DFT results

Formula & Symmetry & Case & Theory & Result & experiment \\
\hline
sphalerite ZnTe & - & (001) plane strained biaxially by +2% & GGA-PBE & average volume per atom 30 Å3/atom & unstrained ZnTe (F-43m): volume = 28.22 Å³/atom (diffraction) \\
PdWS2Se2 & P2/m, #10 & - & rev-vdW-DF2 & average distance from the Pd site to its 6 nearest neighbors 2.532 Å & - \\
ZrNb2CN2 & P3m1, #156 & - & GGA-PBEsol & bulk elastic modulus 301 GPa & - \\
ScAl3O6 & R-3 & - & GGA-PBEsol & VRH shear modulus G 115.8 GPa; E_Hill 288.0 GPa; elastic constant C11 420.4 GPa; elastic constant C12 128.1 GPa; elastic constant C13 74.88 GPa & - \\